DFT results

BaSrPb2Se4 in P2/m | PET-MAD-S 1.6 (machine-learned potential) | mean atomic volume 31.6 Å3/atom
ordered Hf0.25Ti0.75O2 in Cm | DFT (PBEsol) | mean atomic volume 12.1 Å3/atom
CsK3S2 in Fmmm | DFT (PBEsol) | mean atomic volume 35.4 Å3/atom
laitakarite (Bi4Se3) in R-3m, under uniaxial strain of +1.2% in the [0001] direction | PET-OMat-S+D3(BJ) (machine-learned potential) | mean atomic volume 29.9 Å3/atom [measured: unstrained Bi4Se3 (R-3m): volume = 30.08 Å³/atom (diffraction)]
C34H16 in P21/c, biaxial ε∥ = -1.5%, (001) plane | r2SCAN+rVV10 | mean atomic volume 8.9 Å3/atom [measured: unstrained C34H16 (P21/c): volume = 9.23 Å³/atom (100 K, diffraction)]
RbCrTe2O8 in P-3 | DFT (PBEsol) | mean atomic volume 16.8 Å3/atom
Sc6Bi2SbTe3 in C2/m, biaxial ε∥ = -3%, (001) plane | HSE06 hybrid DFT | mean atomic volume 25.0 Å3/atom
C2H6Ca in P21/c | r2SCAN+D3(BJ) | mean atomic volume 9.0 Å3/atom